Computed values

[DFT-LDA] MnP-type NiSi in Pnma, +2% uniaxial strain along [100]: volume = 11.7 Å³/atom; vs expt.: unstrained NiSi (Pnma): volume 12.09 Å³/atom (diffraction)